Compound	Symmetry	System	Functional	Remark	Result	measured
NbZrBa$_2$O$_6$	P4/mmm	-2.4% equibiaxial strain in (100)	DFT-PBEsol	-	lattice constant c 8.068 Å; density 6.777 g/cm³; mean distance to the nearest neighbour 2.181 Å; shortest distance from Zr to its first shell of neighbours 2.013 Å; longest distance from Zr to its first shell of neighbours 2.093 Å; strain normal to the (100) plane 1.463 %	-
anatase HfO2	I41/amd	+1% biaxial strain in the (001) plane, other dimensions held	MACE-MPA-0+D3(BJ) (machine-learned potential)	-	lowest optical phonon at the zone centre (negative if imaginary) 96.69 cm⁻¹	-
Zn3WN4	Pmn21	-3.6% biaxial strain in the (100) plane	PET-OMat-S (machine-learned potential)	-	energy relative to the unstrained cell 23.52 meV/atom; mean in-plane stress, positive in tension -8.085 GPa	-
rubidium bromide (RbBr)	Pm$\bar{3}$m	-1% equibiaxial strain in (001)	PET-OMat-S+D3(BJ) (machine-learned potential)	-	volume 34.2 Å³ per atom	unstrained RbBr (Fm-3m): volume = 40.65 Å³/atom (diffraction)
L10 FePd	P4/mmm	spins alternating (110) planes	DFT-PBEsol	-	density 10.22 g/cm³; mean distance to the nearest neighbour 2.616 Å	-
hcp Co	P63/mmc	-	EAM (force field)	-	elastic constant C44 65.09 GPa; Poisson's ratio (Hill average) 0.342; longitudinal speed of sound in a polycrystal 5.621 km/s; transverse speed of sound in a polycrystal 2.754 km/s; elastic Debye temperature 412.4 K	C44 = 75.5 GPa (hexagonal, single crystal, adiabatic), Poisson's ratio = 0.32 (α (hexagonal)), longitudinal speed of sound = 5.88 km/s (293 K), transverse speed of sound = 3037 m/s (hcp, polycrystal), Debye temperature = 385 K (moderate-temperature value)
BaSnF6	R-3	-	DFT (r2SCAN)	-	calculated band gap 6.68 eV	-
MoW$_2$S$_6$	Cm	-1.2% equibiaxial strain in (001)	PBE+D3(BJ)	-	lattice constant a 12.03 Å; lattice constant b 3.118 Å; lattice constant c 9.432 Å; density 7.142 g/cm³; mean distance to the nearest neighbour 2.397 Å; shortest distance from W to its first shell of neighbours 2.396 Å	-
GaScBa$_2$O$_4$F$_2$	I4/mmm	-	mBJ	doubtful	electron effective mass 3.90 electron masses	-
Al$_2$GaP$_2$Sb	Imm2	-	HSE06@PBE	-	calculated smallest direct gap 1.466 eV	-
GaInS$_2$	P$\bar{6}$m2	+1.5% equibiaxial strain in (0001)	PBE+D3(BJ)	-	lowest optical phonon at the zone centre (negative if imaginary) 18.56 cm⁻¹	-
ZnAg$_6$Mg	P4/mmm	-	LDA (VWN)	-	calculated band gap 0.00 eV	-
Lu$_2$PN	P4/mmm	-	DFT-PBE	-	density 9.358 g/cm³; mean distance to the nearest neighbour 2.591 Å; lattice constant a 3.664 Å; lattice constant c 5.220 Å; mean distance from the Lu site to its 6 nearest neighbours 2.597 Å	-
platinum monogermanide (PtGe)	Pm$\bar{3}$m	-	DFT-PBE	-	density 13.68 g/cm³; mean distance to the nearest neighbour 2.764 Å; lattice constant a 3.191 Å; mean distance from the Pt site to its 8 nearest neighbours 2.764 Å	-
Cu2SSe	P3m1	at 10 GPa	DFT-PBEsol	-	density of states within about 0.4 eV of the Fermi level 0.303 states/eV per atom	-
AlGaInP$_3$	P3m1	initial space group P3m1, form 1	GFN1-xTB (tight binding)	-	volume 23.1 Å³ per atom	-
Fe$_2$TeSe	P$\bar{6}$m2	pressure: 3 GPa	CHGNet 0.3.0 (machine-learned potential)	-	volume 20.5 Å³ per atom	-
NiCoRuSi$_6$	P3m1	uniaxial strain ∥ [1$\bar{1}$00]: -2%	SevenNet-l3i5 (machine-learned potential)	-	volume 13.6 Å³ per atom	-
lanthanum vanadium trioxide (LaVO$_3$)	Pm$\bar{3}$m	-	DFT-PBEsol	-	density of states within about 0.2 eV of the Fermi level 0.544 states/eV per atom; spin polarisation near the Fermi level 22.95 %; largest spin moment on one atom 0.389 μB	LaVO3 (distorted perovskite, Pnma): ordered moment = 1.3 μB (for V, neutron scattering)
In$_3$P$_2$As	Cm	-2% equibiaxial strain in (001)	DFT-PBEsol	-	volume 25.6 Å³ per atom	-
gallium(III) phosphide (GaP)	P$\bar{6}$m2	-	r2SCAN+rVV10	-	elastic constant C33 12.65 GPa; elastic constant C44 9.02 GPa; Poisson's ratio (Hill average) 0.246	GaP (F-43m): Poisson's ratio = 0.305 (298 K)
14H-SiC	P3m1	+1% biaxial strain in the (10-10) plane	PBE+D3	-	calculated band gap 1.75 eV	unstrained SiC (α, P63mc): band gap = 3.03 eV
MgZnO2	P3m1	-	HSE06@PBE	-	calculated band gap 3.29 eV	MgZnO2 (alloy, P63mc): band gap = 4.5 eV (film)
tungsten telluride (WTe$_2$)	-	nanosheet	HSEsol	-	electron affinity 3.35 eV	-